DFT results

Q: What does DFT (PBEsol) give for α-Ga2O3 in R-3c (-2% biaxial strain in the (0001) plane) (remark: without LO-TO splitting)?
A: The maximum zone-center phonon frequency (no LO-TO splitting) is 697 cm-1.
Measurements on Ga2O3 (corundum, R-3c) find a highest zone-centre phonon of 686.7 cm⁻¹ (film, Raman scattering).

Task: estimate the WC result for MoVN2 in P4/mmm, tetragonal (at 20 GPa).
Answer: calculated E_gap 0.00 eV